## hexagonal Cu₉Ni in #187, under uniaxial strain of +2% in the [11-20] direction
EAM (force field) results
cell volume per atom: 12 Å³/atom

## tetragonal zirconium oxysulfide, under uniaxial strain of -3% in the [110] direction
r²SCAN results
E_strained − E_unstrained: 11.08 meV/atom
uniaxial tensile stress (negative in compression): -8.844 GPa

## orthorhombic Hf₂O₆PbSr in #38, under uniaxial strain of -2.4% in the [010] direction
r2SCAN+rVV10 results
calculated lowest direct bandgap: 3.946 eV

## LiV2O4 in Fd-3m, -1.5% uniaxial strain along [001]
CHGNet 0.3.0 (machine-learned potential) results
E_strained − E_unstrained: -0.353 meV/atom
uniaxial tensile stress (negative in compression): 0.040 GPa

## orthorhombic Br₂HfMnO₂ in #25, under uniaxial strain of +1.2% in the [010] direction
rev-vdW-DF2 results
longest Mn–X distance (X = first-shell neighbor): 2.510 angstrom
average strain perpendicular to the loading direction: -0.349 %

## cubic IrMn₆N₂Ni in #225
PW91 results
calculated bandgap: 0.0 eV

## tetragonal CoFe₂Ni in #123, under biaxial strain of -1.5% in the (001) plane
PET-OMat-S (machine-learned potential) results
cell volume per atom: 11 Å³/atom

## Sr2MgWO6 in P4/mbm
PW91 results
remark: doubtful: it includes the strain energy of another functional's geometry
energy difference ΔE with respect to the I4/m ordered configuration: 180.2 meV/atom

## Cu2ZnSnS4 in I-4, -0.8% biaxial strain in the (001) plane
PBEsol results
lattice strain Δd/d0 of the (001) planes: 1.025 %

## ScGe2SbTe5 in P3m1, +2% biaxial strain in the (0001) plane
rev-vdW-DF2 results
unit-cell parameter a: 4.300 angstrom
lattice parameter c: 16.77 angstrom
density ρ: 5.874 g/cc
mean nearest-neighbour distance: 2.951 angstrom
shortest Ge–neighbor distance in the first coordination shell: 2.928 angstrom
longest Ge–X distance (X = first-shell neighbor): 3.131 angstrom

## β-gallium(II) sulfide in #194, P63/mmc symmetry prior to optimization
r2SCAN+D3(BJ) results
remark: doubtful: it includes the strain energy of another functional's geometry
relative energy E_rel (reference: P63mc structure): -0.15 meV/atom

## cubic Fe₃Al (triiron aluminide) in #225, P = 2.5 GPa
MEAM (force field) results
remark: without LO-TO splitting
highest phonon wavenumber at q = 0 (without LO–TO splitting): 346 1/cm

## PbO, sheet, +1.5% biaxial strain in its plane
TPSS results
E_strained − E_unstrained: 2.726 meV/atom
average in-plane stress (tensile positive): 0.799 N/m

## cubic AgLi₇O₄ in #215
rSCAN results
cell volume per atom: 9 Å³/atom

## Si5Ge3 in P-43m
LDA results
remark: without LO-TO splitting
highest phonon wavenumber at q = 0 (without LO–TO splitting): 477 1/cm

## rhombohedral Bi₂FeLaO₆ in #146
PBE results
remark: doubtful
me*: 3.69 m0

## cubic antiperovskite AlLa₃N, P = 1 GPa
PBE results
lowest zone-center optical phonon frequency (negative if imaginary): 76.19 1/cm

## rhombohedral AsBiCl₁₂K₄ in #166
PBEsol results
density ρ: 2.874 g/cc
mean nearest-neighbour distance: 2.657 angstrom
unit-cell parameter a: 7.162 angstrom
lattice parameter c: 33.78 angstrom
average nearest-neighbor distance at the 6-coordinate As site: 2.300 angstrom

## Mo₃Nb₂S₁₂V, sheet, biaxial strain ε∥ = +1.5%
PBEsol results
near-Fermi-level density of states (DOS, window half-width ≈ 0.2 eV): 0.452 states/eV per atom

## monoclinic RhRu in #10
PBE results
unit-cell parameter a: 6.401 angstrom
cell length b: 2.724 angstrom
lattice parameter c: 6.415 angstrom
density ρ: 12.16 g/cc
mean nearest-neighbour distance: 2.636 angstrom
conventional unit-cell parameter β: 94.85 degrees

## fluorite-type MgF2 in Fm-3m
GW (G₀W₀@LDA) results
calculated bandgap: 10.9 eV
measured: MgF2 (P42/mnm): band gap 12.4 eV (reflectance)

## monoclinic Ge₂In₂STe₄ in #8, P = 2 GPa
MACE-MPA-0 (machine-learned potential) results
cell volume per atom: 27 Å³/atom

## trigonal Hg₄S₂SeTe in #156
PET-OMat-S (machine-learned potential) results
c44: 11.66 GPa
polycrystalline Poisson's ratio ν (Hill average): 0.353
polycrystalline longitudinal sound velocity: 2.849 km/s
transverse acoustic velocity vT in polycrystalline form: 1.359 km/s
Debye temperature derived from elastic moduli: 145.9 K

## titanium dioxide-II, under biaxial strain of -1% in the (001) plane
PBEsol results
calculated bandgap: 2.6 eV
measured: TiO2 (Pbcn): optical gap 3.18 eV (nanostructure, roughly, taken as an indirect gap, at an unstated temperature, by EELS and diffuse reflectance, on a nanocrystalline powder)